AgSrAs in P42/mmc / PET-OMAD-S (machine-learned potential) / bulk modulus 38 GPa
PbSn2SSe2 in P3m1 / DFT-PBEsol / bulk modulus 57 GPa
Si2CSn in Pmm2 / DFT-PBE / bulk modulus 95 GPa
NbAs in I41md / DFT (r2SCAN) / bulk modulus 171 GPa; vs observed: bulk modulus = 180 GPa (tetragonal, high-pressure XRD)